r²SCAN predicts that Sc3Zr2In3 (P6_3/mcm, no. 193) has a bulk modulus of 79 GPa.
r2SCAN+U predicts that Rb2Mn2O3(SeO4)2 (R3) has a maximum local magnetic moment of 2.56 μ_B, a saturation magnetisation μ_0M_s of 0.00 T and an energy by which FM order is favored over the best competing order of -109 meV per magnetic atom.
r2SCAN+D4 gives CdWCl6 (P-6m2, no. 187) a mean atomic volume of 34.5 Å3/atom.
r²SCAN predicts that La3Y3FeSb2 (P-62m, no. 189) has a maximum local magnetic moment of 2.88 μ_B, a saturation magnetisation μ_0M_s of 0.00 T, an absolute value of the spin polarization at EF of 0.0 % and an energy by which FM order is favored over the best competing order of -56 meV per magnetic atom.
In the lab, LiZnN (F-43m) shows a formation enthalpy of -137 kJ/mol (powder, high-temperature oxide melt drop solution calorimetry). HSE gives half-Heusler LiZnN a formation energy from the elements of -0.30 eV per atom.
r²SCAN predicts that Ti6Mn7H2 (C2, no. 5) has a maximum local magnetic moment of 2.98 μ_B.
Experimentally, NiP2 (C2/c) has a volume of 14.50 Å³/atom (diffraction). GGA-PBE gives monoclinic NiP2 a mean atomic volume of 14.9 Å3/atom.
r²SCAN predicts that BaCaIrH5 (P4mm, no. 99) has a net magnetic moment μ of 0.00 μ_B/atom.
r²SCAN gives a L12 ZrIr3(110) slab (Pm-3m, no. 221) a work function Φ of 4.39 eV.
HSE predicts that double perovskite Ba2YBiO6 (Fm-3m) has a calculated Eg (direct) of 3.84 eV.
r2SCAN+rVV10 predicts that K3As2F9 (R32) has a mean atomic volume of 18.6 Å3/atom.
r2SCAN+U predicts that Fe2Mo2O9 (I4/m, no. 87) has a maximum local magnetic moment of 3.69 μ_B, a saturation magnetisation μ_0M_s of 0.00 T and an energy by which FM order is favored over the best competing order of -187.1 meV per magnetic atom.
r²SCAN gives Pd4Al3Si (R3, no. 146) a net magnetic moment μ of 0.00 μ_B/atom.
r²SCAN predicts that Na6PdI8 (Fm-3m, no. 225) has an E_hull (compound itself excluded from the hull) of 44 meV atom⁻¹.
HSE gives Cs2Zn2W3O12 (R3, no. 146) a calculated band gap Eg of 5.69 eV.
r2SCAN+rVV10 gives Li2Tl2SnTe4 (Fmm2) a calculated band gap Eg of 0.93 eV.